Task: estimate the PBEsol on r2SCAN geometries result for one impact of a neutral 25 eV He atom on clean W(100) surface (normal incidence, impact parameters 1.86 Å and 1.91 Å to two topmost W atoms, T = 0 K, at maximum force on the projectile) (remark: not checked against measurements; one trajectory, not a mean).
Answer: potential energy V (zero for the slab at rest with the projectile far away) 21.78 eV

Task: estimate the LAK with a full core hole on r2SCAN geometries result for an O atom (of a hydroxyl; neighbours In at 2.13 Å (which has 5 O), In at 2.19 Å (6 O); H at 0.987 Å; 0.99 Å from the defect) at interstitial H (charge +1; as a hydroxyl; nearest metals In at 2.6 Å, In at 2.6 Å, In at 2.9 Å, Ga at 3.1 Å and In at 3.1 Å) in amorphous InGaZnO4 with a low mass density of 5.24 g cm⁻³ (broadened by 1 eV, energy scale aligned to the experimental peak of ZnO) (remark: such values missed their lab check; a learned potential made the glass).
Answer: leading-edge position of the O K-edge XAS at σ_abs = 0.25 Mb 532.83 eV, O K-edge XAS centroid (528–548 eV) 539.17 eV, O K-edge XAS peak position (1st of 2 peaks) 535.7 eV and photon energy of O K-edge absorption peak 2 of 2 538.6 eV

Q: What does r2SCAN+rVV10 give for a SnS2-supported SnSSe layer (Se-Sn-S bottom to top) under the AbC AcB → AbC BaC sliding transition (stacking order: bottom → top, anions: uppercase, in-plane lattices: strained to match) (remark: not checked against measurements)?
A: The layer–layer binding energy per unit area, AbC AcB stacked is 15.74 meV/Å^2, the energy barrier to interlayer sliding away from AbC AcB stacking is 16.64 meV per unit cell, the sliding barrier per area out of AbC AcB stacking is 1.408 meV/Å^2, the energy barrier to interlayer sliding away from AbC BaC stacking is 15.95 meV per unit cell and the maximum lateral shear stress between the layers, starting from AbC AcB stacking is 338 MPa.

Q: What does BEEF-vdW on rescaled rev-vdW-DF2 geometries give for a single Sb-for-Si substitution in the top atomic plane of the Mo/Si-terminated tetragonal MoSi2(110) slab (off-site relaxation of Sb) (remark: the same calculation in rev-vdW-DF2 missed its lab check on pure metals)?
A: The substitution energy of Sb for Si (Sb referenced to gas-phase SbH3 minus 3/2 H2, Si to solid Si) is -1.50 eV and the E_seg (vs. equivalent site 4.5 Å deep, negative when this site is preferred) is -2.36 eV.

Q: What does rev-vdW-DF2 give for *WF6 + *H → *WF5 + *HF on tetragonal WSi2(112), Si-terminated, with 7.2 H/nm² preadsorbed (surface cell area 1.24 nm²) (remark: this method missed its lab check on clean surfaces' barriers; the layer rearranges into a higher form than its reference, and a lower one may exist; only an estimate, as no saddle converged; the clean surface's value is doubtful; it binds differently on the clean surface)?
A: The change in apparent activation energy relative to the clean surface, both measured from the gas phase is 1.59 eV.

Task: estimate the rev-vdW-DF2 result for an ordered monolayer of the carboxylic acid C12H25NO2 (R-COOH → RCOO* + ½ H2, R = 11-aminoundecyl) on bare TiN(100) (remark: not checked against measurements; a small difference, which magnifies errors).
Answer: ΔE_rxn per additional molecule for a coverage change from 3.20 to 3.74 nm⁻² (exothermic if negative) -3.7 eV and ΔE_rxn per additional molecule for a coverage change from 3.74 to 4.48 nm⁻² (exothermic if negative) -3.3 eV

Task: estimate the DD-RSH-CAM result for substitutional Ru on the Zn site (Ru(Zn)) in ordered Mg0.25Zn0.75Se (space group P-43m) (ordered phase of the alloy).
Answer: minimum Ru–Se interatomic distance in charge state -1 2.55 Å and off-center displacement of Ru (charge state -1) 0.00 Å

Task: estimate the ωB97X-D3(BJ) result for the metathesis reaction NbHF4 + SiH4 → NbH2F3 + SiH3F in the gas phase.
Answer: reaction entropy ΔS_r (298 K, 1 bar) 13.9 J/(mol K) and ΣZPE(products) − ΣZPE(reactants) 3.0 kJ mol⁻¹

Task: estimate the r2SCAN+rVV10//rev-vdW-DF2 result for COOH adsorbed on Rh(111) precovered with 1.9 acac per nm² (1.57 nm² cell, acac: acetylacetonate) (remark: the same calculation in rev-vdW-DF2 missed its lab check on clean surfaces; the slab's lower magnetic state isn't used; the clean surface's cell may differ in width).
Answer: ΔE_ads relative to the clean surface (positive = weaker adsorption) -0.35 eV

Task: estimate the r2SCAN ΔSCF on r2SCAN+rVV10 geometries result for a C atom (bonded to 3 H and N; one of 8 alike) of intact adsorbed Zr(NMe2)4 on fluorine-terminated (101) surface of α-cristobalite SiO2 with 4.9 F atoms/nm² (surface coverage 0.61 nm⁻²) (remark: its lab check passed, but had no case like this; at best metastable, as a reacted form is lower).
Answer: C 1s binding energy (referenced to the vacuum level of the adsorbate-free surface, calibrated to one measured line) 291.41 eV

Task: estimate the DD-r2SCAN result for substitutional Hg on the Al site (Hg(Al)) in sapphire (aluminum oxide) (total magnetization (μB): 2 for q = +1, 1 for q = 0).
Answer: trap level E_t − E_v (+1/0) 2.45 eV and trap depth E_c − E_t (+1/0) 7.70 eV

Q: What does ωB97X-D3(BJ) give for the metathesis reaction MoOCl3 + SiH2Cl2 → MoH(O)Cl2 + SiHCl3 in the gas phase?
A: The entropy change from separated reactants to the transition state on the doublet potential energy surface at 298 K and 1 bar is -190.8 J/(mol K) and the ΔZPE‡ (doublet, relative to separated reactants) is 5.6 kJ mol⁻¹.

Task: estimate the r2SCAN + harmonic transition-state theory result for S migration by the interstitial mechanism in RhSi (space group Pnma) (on the way S takes a site of Si and pushes that atom out, in the fastest direction, along [010], under 1 bar of S2, as if the solution stayed dilute and no compound formed) (remark: not checked against measurements).
Answer: log₁₀[Φ/(atoms m⁻¹ s⁻¹)] at 100 °C -42.5, log₁₀[Φ/(atoms m⁻¹ s⁻¹)] at 400 °C -15.8 and log₁₀[Φ/(atoms m⁻¹ s⁻¹)] at 800 °C -3.4

Q: What does r2SCAN ΔSCF give for the N-N pair (N(O)–N(O)) in rhombohedral LAO (charge 0, atom: Al with 4 O at 1.81 to 1.97 Å and 2 N at 1.86 to 1.89 Å, 1.9 Å from the defect) (remark: such values missed their lab check, which had only other elements)?
A: The Al 2p XPS chemical shift relative to the defect-free host is -0.82 eV, the initial-state Al 2p binding-energy shift with respect to the pristine crystal is -0.66 eV and the final-state contribution to the Al 2p core-level shift relative to the perfect crystal is -0.16 eV.

Task: estimate the r2SCAN result for an O atom (bonded to 1 In, 1 Ga and 1 Zn; 2.75 Å from the defect) at an O vacancy (charge 0; the missing O was bonded to 2 In, 1 Ga and 1 Zn; nearest metals Zn at 1.7 Å, Ga at 1.7 Å, In at 2.4 Å, In at 2.4 Å and Ga at 3.3 Å) in amorphous In-Ga-Zn-O (In:Ga:Zn = 4:1:1) (remark: such values missed their lab check; a learned potential made the glass).
Answer: nuclear quadrupole coupling constant C_Q of ¹⁷O 5.75 MHz and quadrupole asymmetry parameter η 0.37

Q: What does CCSD(T)//ωB97X-D3(BJ) give for Cl⁻ loss from gaseous SbCl3(thf) upon electron attachment to leave SbCl2(thf) (thf: tetrahydrofuran) (remark: not checked against measurements)?
A: The 0 K thermochemical threshold energy is -0.08 eV.

Q: What does HSE06+D3(BJ) give for S on O's site near the interface of amorphous HfO2 on monolayer MoS2 (0.9 Å into the amorphous HfO2 from interface 2, at a site bonded to 3 Hf) (remark: one site in one model; one charge is only metastable; includes a wider rearrangement of the stack; not converged with the cell's size; an unsure charge correction; this method missed its lab check; includes rebonding)?
A: The mass-weighted atomic displacement on charge capture or emission, ΔQ (+6/+4) is 23.4 amu^½ Å.

Task: estimate the HSE06 on r2SCAN geometries result for an O atom (bonded to 1 In, 1 Ga and 1 Zn; to 2 In, 1 Ga and 1 Zn without the defect; 3.31 Å from the defect) at an O vacancy (charge 0; the missing O was bonded to 2 In, 1 Ga and 1 Zn; nearest metals Ga at 2.2 Å, Zn at 2.2 Å, In at 2.3 Å, In at 2.6 Å and In at 3.0 Å) in amorphous In-Ga-Zn-O (In:Ga:Zn = 2:1:1) (remark: such values missed their lab check; a learned potential made the glass; includes a lasting rearrangement of the glass).
Answer: nuclear quadrupole coupling constant C_Q of ¹⁷O 5.59 MHz

Q: What does LAK on r2SCAN geometries give for an O atom (bonded to 3 In and 1 Zn; 2.56 Å from the defect) at an O vacancy holding one H (charge +1; as H on metal; the missing O was bonded to 1 In, 1 Ga and 2 Zn; nearest metals Ga at 1.9 Å, Zn at 2.3 Å, In at 2.5 Å, Zn at 2.6 Å and Ga at 3.2 Å) in amorphous In-Ga-Zn-O (In:Ga:Zn = 3:2:1) (remark: such values missed their lab check; a learned potential made the glass; includes a lasting rearrangement of the glass)?
A: The nuclear quadrupole coupling constant C_Q of ¹⁷O is -2.84 MHz.

Q: What does r2SCAN give for Ge on Si's site next to a vacancy of C in 4H-SiC (space group P63mc) (in its lowest form at each charge) (remark: not checked against measurements)?
A: The trap level E_t − E_v (+2/+1) is 1.23 eV, the pressure coefficient of the energy separation from the VBM up to the (+2/+1) level is -5 meV/GPa and the pressure coefficient of the depth of the (+2/+1) charge transition level below the conduction band edge is 7 meV/GPa.

Q: What does ωB97X-D3(BJ) give for the AlF3···PH3 precursor complex on the gas-phase protolysis pathway to Al(PH2)F2 + HF (multiplicity: singlet)?
A: The hydrogen–fluorine distance for the bond that the reaction forms is 3.68 Å and the Mayer bond index of the H-F bond that the reaction creates is 0.00.

Q: What does r2SCAN give for amorphous Hf41Si11N48 with one Hf atom replaced by Zn (averaged over sites) (remark: not checked against measurements; a learned potential made the glass)?
A: The ΔE_sub, reference: bulk Zn, bulk Hf is 2.87 eV.

Task: estimate the r2SCAN result for the near-interfacial N-on-O defect (H added) in Al2O3 (amorphous) on In2O3(001) (bixbyite) (2.5 Å away from interface 1, within the bixbyite In2O3) (remark: one site in one model; includes a wider rearrangement of the stack; an unsure charge correction; the passivant doesn't stay bonded at the defect; its depth differs with its charge; not checked against measurements).
Answer: binding energy (positive if bound) relative to interstitial H 7.3 Å into the bixbyite In2O3 (Fermi level at mid-gap of bixbyite In2O3) 0.31 eV

Task: estimate the r2SCAN on HSE06 geometries result for the Nb-Mg pair (Nb(Hf)–Mg(Hf)) in m-hafnia (charge -2, spin 1/2, about C1 symmetry, nucleus: O with 3 Hf at 2.15 to 2.25 Å and 1 Nb at 2.18 Å, 2.18 Å from the atom with the most spin).
Answer: ¹⁷O quadrupole coupling constant -1.01 MHz and net spin within the atom's Voronoi cell 0.036 electrons

Task: estimate the ωB97M-V//ωB97X-D3(BJ) result for the gas-phase dissociative ionization e⁻ + GeCl2(NMe2)2 → GeCl2(NMe2) + NMe2⁺ (rearranged) + 2 e⁻ (remark: not checked against measurements).
Answer: 0 K thermochemical threshold energy 8.75 eV

Q: What does optB86b-vdW on r2SCAN geometries give for vacancy-mediated Mg diffusion in V2N (divanadium nitride) (space group P-31m) (V-site substitutional–vacancy pair, vacancy also on the V site) (remark: the same calculation in r2SCAN missed its lab check)?
A: The E_a for diffusion at constant c_v is 2.45 eV.

Task: estimate the r2SCAN result for NbP (niobium phosphide) (space group I41md) (NbAs-type).
Answer: cell parameter a 3.340 Å and c 11.449 Å
When it is measured, a = 3.332 Å.

Q: What does LAK ΔSCF on r2SCAN geometries give for a Hf atom (bonded to 5 O at 2.00 to 2.29 Å and 1 N at 2.12 Å; bonded to the added N; 3.5 Å into the amorphous HfO2 from the electrode's outer plane) at interstitial N (1.6 Å into the amorphous HfO2 from the electrode's outer plane) in a stack of TaN(001)/a-HfO2/TaN(001) stack with 4.8 extra O atoms per nm² (remark: atoms' shifts narrowly missed their lab check; one small model of the interface; the stack has a lower, rebuilt form; includes a wider rearrangement of the stack; the oxide's binding energies are probably too high)?
A: The Hf 4f chemical shift with respect to HfF4 vapour (solid's binding energy from the Fermi level, vapour's from the vacuum level) is -8.20 eV.

Q: What does rev-vdW-DF2 give for atomic I adsorbed on Ni/Si-terminated NiSi(111) precovered with 7.8 Ni per nm² (surface cell area 1.16 nm²) (remark: this method missed its lab check on clean surfaces)?
A: The ΔE_ads (negative for stable adsorption) is -3.32 eV and the ΔE_ads relative to the clean surface (positive = weaker adsorption) is -0.52 eV.

Task: estimate the rev-vdW-DF2//r2SCAN+rVV10 result for the reaction O-H* + SiH3(NiPr2) → O-SiH3* + HNiPr2 (first ligand exchange) on hydroxylated monoclinic ZrO2 (-111) with terminal OH, bridging OH and H2O densities of 2.3, 2.3 and 2.3 nm⁻² respectively (1.33 nm² surface cell) (remark: r2SCAN+rVV10 missed its lab check on barriers; other bonds change too; the path ends above the lowest product, and the step's own rise may be far lower).
Answer: overall barrier height, largest energy difference between any state and a later, higher one, counting desorption 0.90 eV

Task: estimate the r2SCAN result for an O atom (bonded to 1 Ga and 3 Zn; 2.68 Å from the defect) at an O vacancy holding one H (charge +1; as H on metal; the missing O was bonded to 3 Ga; nearest metals Ga at 1.8 Å, Ga at 1.9 Å, Ga at 2.5 Å, Zn at 3.4 Å and Zn at 3.6 Å) in amorphous Ga-Zn-O with Ga:Zn = 1:2 (remark: such values missed their lab check; a learned potential made the glass; includes a lasting rearrangement of the glass).
Answer: nuclear quadrupole coupling constant C_Q of ¹⁷O -2.56 MHz and quadrupole asymmetry parameter η 0.08

Task: estimate the HSE06 result for a Zr atom (bonded to 6 O at 2.06 to 2.33 Å and 1 Al at 3.19 Å; 2.3 Å from the defect's centre; 0.6 Å into the amorphous ZrO2 from the interface) at an O vacancy (charge 0; 0.9 Å into the amorphous Al2O3 from the interface) in a stack of amorphous ZrO2 on an amorphous Al2O3 substrate (remark: one small model of the interface; includes a wider rearrangement of the stack).
Answer: IAO-derived net atomic charge q(Zr) in the ground state 1.53 e